Computed values

PET-MAD-S 1.6+D3(BJ) (machine-learned potential) predicts that ordered Mg0.25Cd0.75Se0.5Te0.5 (P3m1) has a volume of 31.0 Å³ per atom.
r²SCAN predicts that LiBa2AuAs2 (P-6m2) has a volume of 27.6 Å³ per atom.
PET-OMat-S (machine-learned potential) predicts that Mg2Fe3Al (R-3m) has a volume of 14.7 Å³ per atom.
Experimentally, Ni1 Sn1 (P63/mmc) has a volume of 18.18 Å³/atom (diffraction). HSE06 predicts that Ni1 Sn1 (C2/m) has a volume of 16.2 Å³ per atom.
PET-OMAD-S (machine-learned potential) predicts that Cu1 In1 Sn1 (P4mm) (at p = 2 GPa) has a volume of 19.7 Å³ per atom.
Measurements on Ba2CaOsO6 (Fm-3m) find a volume of 14.60 Å³/atom (diffraction). PET-OMat-S (machine-learned potential) gives Ba2CaOsO6 (I4/m) (remark: not the ground state) a volume of 15.1 Å³ per atom.
PBEsol predicts that Ca1 In1 Zn3 (I4mm) ((100) in-plane biaxial strain of +2%) has a volume of 20.5 Å³ per atom.
Experiment gives unstrained Sb2 Se2 Te1 (R3m) a volume of 28.79 Å³/atom (diffraction). r2SCAN+D3(BJ) gives Sb2 Se2 Te1 (R-3m) (under uniaxial strain of +2% in the [0001] direction) a volume of 29.2 Å³ per atom.